Q: What does revTPSS give for indium iron cobalt nitride (In2FeCo9N3) (P-3m1)?
A: The DOS near E_F (about ±0.4 eV) is 0.641 states/eV per atom, the spin polarisation in the vicinity of the Fermi level is -53.38 % and the maximum local spin moment is 3.158 μ_B.

Q: What does MACE-MPA-0 (machine-learned potential) give for Y6NbS12 (R-3)?
A: The formation energy from the elements is -1.73 eV per atom.

Q: What does DFT-HSE06 give for Ti4RuNiAl6 (Imm2)?
A: The DOS near E_F (about ±0.4 eV) is 0.475 states/eV per atom.

Experimentally, unstrained NbTe2 (C2/m) has a volume of 26.20 Å³/atom (diffraction).
Task: estimate the DFT-PBEsol result for monoclinic NbTe2 (C2/m) (+4.5% biaxial strain in the (010) plane).
Answer: V/N 26.9 Å3/atom